compound, space group, case, functional, remark, result, measured
tetragonal BiIn, P4/mmm, -, r2SCAN-L, -, calculated electronic band gap 0.0 eV, -
tetragonal ordered MgSe0.5Te0.5, P4/mmm, -, r2SCAN meta-GGA, -, harmonic mean of the directional hole effective masses 0.379 m0; energy difference ΔE with respect to the P3m1 phase 76.22 meV per atom, -
BaSO4, I41/amd, -, GGA-PBEsol, -, volume per atom 16 Å^3/atom, "BaSO4 (Pnma): volume = 14.44 Å³/atom (293 K, diffraction)"
monoclinic KLaTi2O6, C2/m, uniaxial [010] strain of -1%, r2SCAN meta-GGA, -, a-axis length 11.42 angstrom; lattice constant b 5.358 angstrom; unit-cell parameter c 5.916 angstrom; density ρ 3.652 g cm⁻³; mean nearest-neighbor separation 1.981 angstrom; shortest Ti nearest-neighbour distance 1.746 angstrom, -
SnGe3Si6, R3m, "+2.4% biaxial strain in the (0001) plane, other dimensions held", r2SCAN0, -, calculated minimum direct band gap 1.439 eV; strain energy per atom 16.76 meV per atom; direction-averaged in-plane stress σip (positive for tension) 4.833 GPa, -
trigonal silver aluminum disulfide, P3m1, (10-10) plane strained biaxially by +1%, DFT-LDA, without LO-TO splitting, highest optical phonon frequency at Γ 448 cm⁻¹, -
MoRuCu, I4mm, -, GGA-PBEsol, without LO-TO splitting, highest optical phonon frequency at Γ 243 cm⁻¹, -
HfZrHgIn, I4/mmm, at 15 GPa, SevenNet-0 (machine-learned potential), -, volume per atom 19 Å^3/atom, -
monoclinic AsS2, C2/m, -, PBEsol+D3(BJ), without LO-TO splitting, highest optical phonon frequency at Γ 467 cm⁻¹, -
monoclinic YInSc2Ga2N6, Cm, fixed YInSc2Al2N6 cell, GGA-PBEsol, -, calculated minimum direct band gap 1.431 eV, -
Hf3PtS7Te, R3m, -, MACE-MPA-0 (machine-learned potential), -, volume per atom 23 Å^3/atom, -
hexagonal SrCd2Al3, P6/mmm, -, MS2, doubtful: it includes the strain energy of another functional's geometry, formation energy -0.1 eV per atom, -
orthorhombic SrYAuS3, Cmcm, -, GGA-PBEsol, -, volume per atom 22 Å^3/atom, -
rhombohedral BaIr2Co, R3m, -, MACE-MPA-0 (machine-learned potential), -, formation energy 0.0 eV per atom, -
trigonal Y3PSe2, P-3m1, -, PET-OMat-S (machine-learned potential), -, elastic stiffness c44 61.44 GPa; Poisson's ratio νH in the Hill approximation 0.272; longitudinal sound velocity vl (polycrystalline) 4.923 km/s; shear sound speed (polycrystalline) 2.756 km/s; Debye temperature (elastic) 318.3 K, -
monoclinic Al2BiSbTe4, P2/m, -, r2SCAN meta-GGA, -, a-axis length 7.265 angstrom; lattice constant b 4.100 angstrom; unit-cell parameter c 7.904 angstrom; density ρ 6.585 g cm⁻³; mean nearest-neighbor separation 2.953 angstrom; angle between the a and c axes of the conventional cell 106.5 deg, -
tetragonal BaAgAl6, P4/mmm, -, GGA-PBEsol, -, electron-phonon resistivity at 300 K 18 μΩ-cm, -
trigonal TeP2O6F2, P-3, "+1% (0001) biaxial strain, out-of-plane dimension fixed", HSE06+D3, -, lowest optical phonon frequency at Γ (imaginary shown as negative) 33.36 cm⁻¹, -
rhombohedral LiMgN3O6, R3m, -, GGA-PBEsol, without LO-TO splitting, highest optical phonon frequency at Γ 1411 cm⁻¹, -
tetragonal Cd4PbS5, I4/mmm, -, HISS, -, volume per atom 21 Å^3/atom, -
tetragonal TaIrPdNi, I-4m2, -, MACE-MPA-0 (machine-learned potential), -, volume per atom 14 Å^3/atom, -
Al2TeSe4, I4/m, -, r2SCAN meta-GGA, -, harmonic mean of the directional hole effective masses 0.958 m0; highest zone-center phonon frequency of the computed cell 417.5 cm⁻¹; ΔH_mix relative to Al2Se5 (I4/m) and Al2Te5 (I4/m) -113.5 meV per atom, -
L10 VPt, -, "+4.5% (100) biaxial strain, out-of-plane dimension fixed", GGA-PBEsol, -, electronic density of states near the Fermi level (within about 0.2 eV) 0.827 states/eV per atom; average vF 4.057 10⁵ m/s; strain energy per atom 102.5 meV per atom; direction-averaged in-plane stress σip (positive for tension) 23.83 GPa, -
tetragonal TlCuSe, P4/nmm, -, DFT-LDA, -, volume per atom 21 Å^3/atom, -